Calculated properties

Crystal	Space group	System	Method	Result	measured
rock-salt TiC	Fm-3m	+0.75% biaxial strain in the (001) plane	GGA-PBE	volume per atom 10.3 Å³ per atom	unstrained TiC (Fm-3m): volume 10.13 Å³/atom (diffraction)
wurtzite CdSe	P63mc	-	GGA-PBEsol	ρ_calc 5.624 g/cm3; avg. NN distance rNN 2.636 Å; unit cell dimension a 4.309 Å; unit-cell parameter c 7.030 Å; average Se-site bond length (4 nearest neighbors) 2.638 Å	density 5.74 g/cm³ (300 K), a = 6.05 Å